ordered Cd0.4Zn0.6S0.4Te0.6 (R3m, No. 160), at 0.5 GPa
functional: MACE-MPA-0 (machine-learned potential)
remark: without LO-TO splitting
top optical phonon: 278 cm⁻¹

Sr2CN2Cl2 (C2/m, No. 12)
functional: HSE06 hybrid DFT
calculated smallest direct gap: 5.934 eV

AuAs (Cmcm), on the lattice of AuSb
functional: DFT-LDA
density of states within about 0.2 eV of the Fermi level: 0.479 states/eV per atom
mean Fermi velocity: 5.501 10⁵ m/s

NiAgTe (P4/nmm, No. 129), same cell size and shape as NiCuTe
functional: HISS
calculated band gap: 0.00 eV

Ba2SnPbO6 (C2/m, No. 12)
functional: DFT-LDA
volume: 14.7 Å³ per atom

LaLuCN2O2 (P3m1)
functional: mBEEF
remark: doubtful
hole mass (harmonic mean over directions): 1.587 m_e

HfAuCu4 (F-43m, No. 216), -1% equibiaxial strain in (001)
functional: r2SCAN meta-GGA
remark: without LO-TO splitting
top optical phonon: 347 cm⁻¹

BaMnSO (P21/m, No. 11)
functional: HSE06 hybrid DFT
remark: doubtful: two programs disagree under PBEsol
largest spin moment on one atom: 4.048 μB

LiNbO3-type ZnTiO3 (R3c)
functional: GGA-PBEsol
lowest optical phonon at the zone centre (negative if imaginary): 122.4 cm⁻¹
mean lattice thermal conductivity at 300 K: 4.756 W/(m K)
lattice thermal conductivity across the c axis at 300 K: 4.598 W/(m K)
lattice thermal conductivity along the c axis at 300 K: 5.072 W/(m K)
mean lattice thermal conductivity at 300 K with a single isotope of each element: 4.785 W/(m K)

ordered PbZr0.5Ti0.5O3 (Cm, No. 8)
functional: GGA-PBEsol
energy of formation: -2.45 eV per atom

VCr3B8 (P6/mmm)
functional: MACE-MPA-0 (machine-learned potential)
bulk modulus: 258 GPa

ordered Mg0.8Zn0.2O (R-3m, No. 166), +1.6% equibiaxial strain in (0001), other strain components zero
functional: GGA-PBEsol
calculated band gap: 3.19 eV

RbLiSnCl6 (P312, No. 149), +1.6% equibiaxial strain in (0001), other strain components zero
functional: DD-r2SCANH
calculated smallest direct gap: 6.793 eV

wolframite-type MgMoO4
functional: HSE06 hybrid DFT
lowest optical phonon at the zone centre (negative if imaginary): 104.6 cm⁻¹

CaZr2Ir2 (I4/mmm), +1.5% biaxial strain in the (001) plane
functional: HSE06 hybrid DFT
lowest optical phonon at the zone centre (negative if imaginary): 100.0 cm⁻¹

fluorite-type LaH2 (Fm-3m), +1% biaxial strain in the (110) plane
functional: PET-OMat-S (machine-learned potential)
volume: 15.3 Å³ per atom
measured: unstrained LaH2 (Fm-3m): volume 15.17 Å³/atom (diffraction)